First-principles data

| crystal | space group | case | functional | remark | result | expt. |
|---|---|---|---|---|---|---|
| Sc₃Zr₃MnSb₂ | P-62m | at 1 GPa | r2SCAN meta-GGA | - | net spin moment 0.23 Bohr magnetons per atom | - |
| WCu₂Zn | P4/mmm | - | DFT (PBEsol) | - | average volume per atom 12.9 Å^3/atom | - |
| MgZnGa₂Al₂O₈ | Imm2 | - | PBE0 | - | theoretical Eg 6.13 eV | - |
| Cs₂TaOBr₅ | I4mm | at 6 GPa | GLLB-SC | - | theoretical Eg 2.96 eV | - |
| Sc₂C | P-3m1 | - | rMS-RPBEl | - | density of states within about 0.2 eV of the Fermi energy 0.805 states/eV per atom; ⟨vF⟩ 2.171 10⁵ m/s | - |
| InAl3S4 | P63mc | - | r2SCAN+D3(BJ) | - | electron band mass 0.59 mₑ | - |
| Mg₅BeSSe₅ | R3 | - | GW (G₀W₀@r2SCAN) | - | theoretical Eg 4.67 eV | - |
| W₃Se₂Te₄ | P3m1 | -0.8% uniaxial strain along [1-100] | r2SCAN+rVV10 | - | mean lateral strain ε_lat 0.138 % | - |
| Ir₃Cu₇ | Cm | - | DFT (PBEsol) | - | density of states within about 0.2 eV of the Fermi energy 0.714 states/eV per atom | - |
| Yb₂O₂Se | P-3m1 | at 3 GPa | r2SCAN meta-GGA | - | average volume per atom 15.8 Å^3/atom | Yb2O2Se (P-3m1) at ambient pressure: volume = 16.41 Å³/atom (diffraction) |
| NaSbSe₂ | C2/c | on the lattice of NaSbS2 | DFT (PBEsol) | - | average nearest-neighbour interatomic distance 2.742 angstrom; mean bond length between the Se site and its 6 nearest neighbours 2.847 angstrom | - |
| C₂H₆Hg | P2₁/c | at 2 GPa | HSE06+D3 | - | average volume per atom 9.5 Å^3/atom | - |
| Ca₂MnBiO₆ | C2/m | -2.4% uniaxial strain along [010], other dimensions held | r2SCAN meta-GGA | - | density of states within about 0.2 eV of the Fermi energy 0.178 states/eV per atom; spin polarization around the Fermi energy 4.24 %; largest local spin magnetic moment μ_spin 2.909 μ_B; energy difference ΔE with respect to the unstrained lattice 6.222 meV/atom; uniaxial stress σ (positive in tension) -6.342 GPa | - |
| LiNbO3-type ZnSnO3 | R3c | - | DFT (PBEsol) | - | average volume per atom 11.3 Å^3/atom | - |
| Ca₃GeO | Imma | +1% uniaxial strain along [100] | r2SCAN meta-GGA | - | average volume per atom 21.0 Å^3/atom | unstrained Ca3GeO (Pm-3m): volume = 21.14 Å³/atom (diffraction) |
| MgIn₂S₄ | R-3m | - | vdW-DF3-opt2 | without LO-TO splitting | top zone-centre optical mode 391 cm^-1 | - |
| TlSbSe₂ | R-3m | - | r2SCAN meta-GGA | - | average volume per atom 28.8 Å^3/atom | TlSbSe2 (Cmmm): volume = 28.21 Å³/atom (diffraction) |
| NbCoAl | P-62m | - | r2SCAN meta-GGA | - | E_form -0.32 eV/atom | - |
| LiZnCl₃ | Cmc2₁ | - | mBJ | - | theoretical Eg^dir 6.463 eV | - |
| LaBiSc2O6 | Pmn21 | - | MACE-MPA-0 (machine-learned potential) | - | θD^el 456.5 K | - |
| MoTlOCl4 | C2 | +3% uniaxial strain along [001], other dimensions held | r2SCAN+rVV10 | - | net spin moment 0.14 Bohr magnetons per atom | - |
| Al₂W₅ | R-3m | - | PET-MAD-S 1.6 (machine-learned potential) | - | VRH shear modulus G 89.04 GPa; Hill Young's modulus EH 232.7 GPa; single-crystal elastic constant C11 376.6 GPa; single-crystal elastic constant C12 158.2 GPa; single-crystal elastic constant C13 87.61 GPa; single-crystal elastic constant C33 388.5 GPa | - |
| Mg₄P₂BrCl | I-4 | - | DFT (PBEsol) | - | E_form -0.89 eV/atom | - |
| CoCu₆ | Fmmm | - | r2SCAN meta-GGA | - | net spin moment 0.26 Bohr magnetons per atom | - |